DFT results

When antiperovskite AlLa3N (external pressure of 1 GPa) is calculated with PBE, the lowest zone-centre optic mode frequency (negative when imaginary) is 76.19 cm^-1.

When IrPt (P-3m1) is calculated with r²SCAN, the mean density of states in a window of roughly ±0.2 eV centred on EF is 1.425 states/eV per atom.

We ran PBE on MoO9W2 (Cmmm) (+2.25% shear, axes [100] and [010]) (remark: doubtful: the gap is so narrow that the bands may be inverted) and found that its CBM effective mass is 0.23 m_e.

When NSb3Te3 (P-62m) is calculated with PET-OMat-S (machine-learned potential), the lowest zone-centre optic mode frequency (negative when imaginary) is -78.23 cm^-1.

We ran PBE on CuIn2 (Amm2) (external pressure of 1.5 GPa) and found that its mean density of states in a window of roughly ±0.2 eV centred on EF is 0.390 states/eV per atom.

We ran r²SCAN on Ag2GeH8Zn (P3m1) and found that its E_form is 0.42 eV/atom.

When InScNP (P3m1) is calculated with GW (G0W0 from LDA), the calculated minimum direct band gap is 1.752 eV.

When BiPbSbSi (R3m) is calculated with rev-vdW-DF2, the ρ is 7.474 g/cm3, the average nearest-neighbour interatomic distance is 2.752 Å, the length of lattice vector a is 3.782 Å, the cell length c is 30.46 Å and the Bi-site bond distance averaged over the first neighbor shell is 2.737 Å.

We ran SevenNet-l3i5+D3(BJ) (machine-learned potential) on CuGa2InO4 (P-6m2) (remark: without LO-TO splitting) and found that its highest phonon wavenumber at q = 0 (without LO–TO splitting) is 705 cm^-1.

When a 2D slab of BiFS2Sr is calculated with WC, the calculated bandgap is 0.79 eV.

When NaNbS3 (R3c) is calculated with MACE-MPA-0+D3(BJ) (machine-learned potential), the volume per atom is 21.3 Å³/atom.

We ran LDA on S2Sn (I-42d) and found that its calculated minimum direct band gap is 1.684 eV. When S2Sn (P-3m1) is measured, the smallest direct gap is 2.88 eV (optical measurement).